Calculated properties

r2SCAN predicts that a neutral Cu interstitial in K2Y4Cu4Se9 in C2/m (38 atoms per supercell, pure elements as reference) has a ΔEf of 1.61 eV.
MACE-MPA-0 (machine-learned potential) predicts that baddeleyite-type TaNO has a ΔEf of -2.05 eV/atom.
optB86b-vdW gives Fe5AgGe2 in R3m (close pair) (remark: doubtful: it includes the strain energy of another functional's geometry) a defect–defect interaction energy (negative if attractive) of -0.182 eV.
r2SCAN gives a neutral vacancy on the Ca sublattice in CaMg2Pt in Pnma (32 atoms per supercell, pure elements as reference) a ΔEf of 2.17 eV.
BLYP gives a (11-20)-oriented surface of YPd2Si in P63/mmc (10.6 Å thick) (remark: doubtful: it includes the strain energy of another functional's geometry) a surface energy γ of 0.99 J/m2.
r²SCAN+D3(BJ)-ATM gives AgNCO in R-3 a ΔEf of 0.34 eV/atom.
BLYP predicts that CdSnGe2O6 in C2/c (remark: doubtful: it includes the strain energy of another functional's geometry) has a ΔEf of -1.40 eV/atom.
PBEsol gives V substituting for Mg (6-fold site) in Mg2TiO4 in P4122 (1 in 8) a substitutional energy of 1.66 eV.
HLE17 gives a (110)-oriented surface of CuSnSb2 in I-42d (10.9 Å thick) a work function φ of 5.55 eV.
HSE06+D3(BJ) gives ordered VSe0.75S1.25 in Cm a net spin moment of 0.36 μB/atom.
PET-OMAD-S (machine-learned potential) predicts that YAuCuSi2 in I-4m2 has an average volume per atom of 16.6 Å³/atom.
r²SCAN+SOC gives a (100)-oriented surface of barium thioaluminate in P4/nbm (7.7 Å thick) an E_vac − E_CBM of 2.61 eV.
HSE06 gives a (001)-oriented surface of Zr3CoGe2 in Pnma (10.4 Å thick) a DOS within ~0.2 eV of EF of 0.547 states/eV per atom.
HSE06 predicts that Pt substituting for Rh in BaRhSbO6 in P312 (1/6 substitution) has a calculated largest spacing between adjacent energy levels near the Fermi level of 1.015 eV, a net magnetic moment of the simulation cell (spin only) of 11 Bohr magnetons and a largest on-site spin moment of 1.199 Bohr magnetons.
PBEsol gives Au substituting for Zn (site 3 of 3) in ScZn3InO6 in R3m (1/9 substitution) a net magnetic moment of the simulation cell (spin only) of 1 Bohr magnetons and a largest on-site spin moment of 0.400 Bohr magnetons.
HSE06 predicts that a (100)-oriented surface of ordered Ga0.6Al0.4P in Imm2 (3.9 Å thick) has an ionization potential of 6.30 eV.
PBEsol gives the (110) surface of Ta2W2VC5 in I4/mmm (8.7 Å film) a surface energy γ of 1.53 J/m2.
HSE06 predicts that a (100)-oriented surface of BaMgAu2Ga in I-4m2 (8.9 Å thick) has a calculated E_gap of 0.00 eV.
r2SCAN gives a (110)-oriented surface of Ta2Nb2CrN5 in I4mm (8.6 Å thick) (remark: not the ground state) a net spin moment of 0.27 μB/atom.
PBEsol predicts that a (100)-oriented surface of Ba2ThS6 in P42/nmc (8.2 Å thick) has a calculated minimum vertical band gap of 0.638 eV. Measurements on bulk Ba2ThS6 (P42/nmc) find a band gap of 2.46 eV (optical measurement).
BEEF-vdW predicts that a neutral vacancy on the I sublattice (next to 1 Zr) in CuZrI6 in C2 (32-site supercell) has a net magnetic moment of the simulation cell (spin only) of 2.995 Bohr magnetons and a largest on-site spin moment of 0.287 Bohr magnetons.
LDA gives O substituting for S (6-fold site) in Nb3S4 in P63/m (1/16 substitution) (remark: doubtful: it includes the strain energy of another functional's geometry) a substitutional energy of -0.86 eV.
HSE06 predicts that the (101) surface of FeBi2 in I4/mcm (4.4 Å film) has a calculated E_gap of 0.00 eV.
HSE06 predicts that the (110) surface of CsRbBr2F2 in I4mm (11.8 Å film) has an ionization potential of 6.63 eV.